Simulation summary

EAM (force field) gives orthorhombic TiTaMo (Imma) a shear modulus (VRH average) of 67.46 GPa, a Hill-averaged Young's modulus of 180.6 GPa, a Poisson's ratio νH in the Hill approximation of 0.339, a longitudinal acoustic velocity (polycrystalline average) of 5.213 km s⁻¹, an aggregate shear-wave velocity VS of 2.576 km s⁻¹ and a Debye characteristic temperature from elastic data of 330.5 K. PET-OMat-S (machine-learned potential) predicts that rhombohedral RuNiSi4 (R-3m) has a shear modulus (VRH average) of 31.95 GPa, a Hill-averaged Young's modulus of 89.50 GPa, a C11 of 185.2 GPa, a C12 of 132.1 GPa, a C13 of 123.9 GPa and a C33 of 226.4 GPa. DFT-PBE predicts that LuNiBi (F-43m) (on the lattice of LuNiSb) has a shear modulus (VRH average) of 60.66 GPa, a Hill-averaged Young's modulus of 154.1 GPa, a C11 of 207.5 GPa, a C12 of 63.66 GPa, a C44 of 54.13 GPa and a maximum atom-resolved spin moment of 0.000 μB. MACE-MPA-0 (machine-learned potential) gives trigonal ordered CuIn0.5Ga0.5O2 (P-3m1) (same cell size and shape as Cu2InAlO4) a shear modulus (VRH average) of 37.16 GPa, a Hill-averaged Young's modulus of 102.8 GPa, a C11 of 184.6 GPa, a C12 of 91.56 GPa, a C13 of 114.3 GPa and a C33 of 404.8 GPa. GFN1-xTB (tight binding) predicts that TiMoS3Se (P3m1) (remark: doubtful: it relaxed to a cell whose proportions differ from the given one's by over 8%) has a shear modulus (VRH average) of 16.75 GPa, a Hill-averaged Young's modulus of 45.35 GPa, a C11 of 124.3 GPa, a C12 of 45.17 GPa and a C13 of 17.04 GPa. SCAN gives rock-salt PbS a shear modulus (VRH average) of 32.76 GPa, a Hill-averaged Young's modulus of 82.88 GPa, a C11 of 141.3 GPa, a C12 of 17.54 GPa, a C44 of 20.79 GPa and a Poisson's ratio νH in the Hill approximation of 0.265. In the lab, it shows a shear modulus of 32.6 GPa (galena, 293 K), a Young's modulus of 84 GPa (cubic, polycrystal, 293 K, isotropic average from single-crystal data), a C11 of 127 GPa (rock salt, 300 K), a C12 of 29.8 GPa (300 K), a C44 of 23 GPa (300 K) and a Poisson's ratio of 0.276 (isotropic average of measured elastic constants). PET-OMat-S (machine-learned potential) gives YSc4InN6 (P4mm) a shear modulus (VRH average) of 118.8 GPa, a Hill-averaged Young's modulus of 289.3 GPa, a C11 of 364.5 GPa, a C12 of 65.20 GPa, a C13 of 104.9 GPa and a C33 of 265.4 GPa. MACE-MPA-0 (machine-learned potential) gives tetragonal ordered InP0.6As0.4 (I-4m2) a shear modulus (VRH average) of 25.44 GPa, a Hill-averaged Young's modulus of 67.23 GPa, a C11 of 103.1 GPa, a C12 of 32.98 GPa, a C13 of 52.00 GPa and a C33 of 84.12 GPa. MACE-MPA-0 (machine-learned potential) predicts that trigonal VMoCSi (P3m1) has a shear modulus (VRH average) of 73.88 GPa, a Hill-averaged Young's modulus of 194.4 GPa, a C11 of 278.3 GPa, a C12 of 129.2 GPa, a C13 of 126.6 GPa and a C33 of 260.8 GPa. EAM (force field) predicts that monoclinic TiTa7 (P2/m) has a shear modulus (VRH average) of 63.60 GPa, a Hill-averaged Young's modulus of 170.3 GPa, a Poisson's ratio νH in the Hill approximation of 0.339, a longitudinal acoustic velocity (polycrystalline average) of 4.149 km s⁻¹, an aggregate shear-wave velocity VS of 2.047 km s⁻¹ and a Debye characteristic temperature from elastic data of 261.2 K. PET-OMAD-S (machine-learned potential) predicts that monoclinic PtAg3Sn4 (P2/m) has a shear modulus (VRH average) of 20.94 GPa, a Hill-averaged Young's modulus of 57.70 GPa, a Poisson's ratio νH in the Hill approximation of 0.378, a longitudinal acoustic velocity (polycrystalline average) of 3.357 km s⁻¹, an aggregate shear-wave velocity VS of 1.489 km s⁻¹ and a Debye characteristic temperature from elastic data of 179.0 K. MACE-MPA-0 (machine-learned potential) predicts that tetragonal La2FeAlO6 (P4/mmm) has a shear modulus (VRH average) of 101.2 GPa, a Hill-averaged Young's modulus of 254.8 GPa, a C11 of 318.6 GPa, a C12 of 100.6 GPa, a C13 of 113.2 GPa and a C33 of 293.6 GPa.